DFT results

| Crystal | Space group | Case | Functional | Remark | Result | measured |
|---|---|---|---|---|---|---|
| VPBr | P-6m2 | - | r2SCAN | doubtful | electronic density of states near the Fermi level (within about 0.2 eV) 0.539 states/eV per atom | - |
| ZrSi₅N₈ | #82 | on the lattice of GeSi5N8 | GFN1-xTB (tight binding) | - | calculated band-gap energy 1.88 eV | - |
| Ge2NPO | Cc | +3.6% biaxial strain in the (001) plane, other dimensions held | PBEsol | doubtful | hole eff. mass (directional harmonic avg.) 2.047 mₑ; ΔE vs. the undeformed cell 14.66 meV/atom | - |
| Ni₃Pd₂PtMn₂ | #25 | - | PET-OMat-S (machine-learned potential) | - | modulus of rigidity (Hill average) 75.14 GPa; VRH Young's modulus 193.9 GPa; Poisson's ratio (Voigt–Reuss–Hill average) 0.290; longitudinal wave velocity of the polycrystalline aggregate 4.834 km s⁻¹; transverse sound velocity vt of the polycrystalline aggregate 2.628 km s⁻¹; θD from elastic constants 369.0 K | - |
| Sr₂AsH | #123 | -3% biaxial strain in the (001) plane | LDA | - | ΔE vs. the undeformed cell 17.20 meV/atom; mean in-plane stress σ∥ (positive = tensile) -3.892 GPa | - |
| Al2SeS | P-6m2 | - | GW (G₀W₀@PBE) | - | calculated minimum direct band gap 3.291 eV | - |
| GaBAs₂ | #115 | - | PBE | - | calculated minimum direct band gap 0.627 eV | - |
| PtTaS₄ | #10 | at 6 GPa | PBE+D3(BJ) | - | atomic volume 17.2 Å3/atom | - |
| Sc₂GeSiO₇ | #8 | at 12 GPa | PBE | - | static dielectric constant ε0 11.2 | - |
| wurtzite CdS | - | at 3 GPa | PBE | - | cell parameter a 4.127 angstrom; cell length c 6.719 angstrom; density 4.842 g/cm³; ⟨dNN⟩ 2.523 angstrom; shortest center-to-vertex distance in the Cd coordination polyhedron 2.523 angstrom; first-shell Cd bond distance (max.) 2.529 angstrom | CdS (P63mc) at ambient pressure: a = 4.135, c = 6.712 Å (298 K, powder X-ray diffraction); CdS (wurtzite, P63mc) at ambient pressure: density 4.83 g/cm³ |
| PtHfSe₄ | #164 | - | r2SCAN+rVV10 | - | atomic volume 23.6 Å3/atom | - |
| Ag₃Ir₃Mo₂W₄ | #6 | -3% biaxial strain in the (001) plane, other dimensions held | r2SCAN | - | ⟨dNN⟩ 2.679 angstrom; shortest center-to-vertex distance in the Ag coordination polyhedron 2.678 angstrom; first-shell Ag bond distance (max.) 2.813 angstrom | - |